Computed values

When Zr3SiC2N2 [P63mc] is calculated with r2SCAN, the average volume per atom is 12.1 Å3/atom. We ran HSE06 on Sr12AuTa7O32 [P1] and found that its average volume per atom is 15.4 Å3/atom. We ran PBEsol on C40 TaGe2 [P6422] and found that its average volume per atom is 15.8 Å3/atom. In the lab, TaGe2 (P6422) shows a volume of 15.79 Å³/atom (diffraction). When Ti19Ge2S36 [P-3m1] is calculated with r2SCAN, the average volume per atom is 19.7 Å3/atom. We ran r2SCANh on Ti3Cu4Sn4 [I-42m] and found that its average volume per atom is 19.2 Å3/atom. We ran HSE06 on Cu2ThTi2O7 [Pnnm] and found that its average volume per atom is 12.5 Å3/atom. We ran r2SCAN+rVV10 on La3Cu3As4 [I-43d] and found that its average volume per atom is 20.7 Å3/atom. When CsNi2Si2 [I4/mmm] is calculated with r2SCAN, the average volume per atom is 22.2 Å3/atom. When Zn2TaV3O12 [P1] is calculated with r2SCAN, the average volume per atom is 11.3 Å3/atom. We ran PBEsol on NaSc7N7 [P4/mmm] and found that its average volume per atom is 12.2 Å3/atom. We ran r2SCAN+rVV10 on Cs2F [P63/mmc] and found that its average volume per atom is 46.1 Å3/atom. When Sc7Al9O24 [Cm] is calculated with r2SCAN, the average volume per atom is 9.2 Å3/atom. When Bi20Se3 [P-3m1] is calculated with r2SCAN+D4, the average volume per atom is 35.0 Å3/atom. We ran r2SCAN+rVV10 on Zn3In2Ge3Te9 [P3m1] and found that its average volume per atom is 28.2 Å3/atom. When LiBa7Ir8F48 [P1] is calculated with r2SCAN, the average volume per atom is 14.3 Å3/atom. When TiRu4AlGe2 [I4/mmm] is calculated with r2SCAN, the average volume per atom is 13.5 Å3/atom.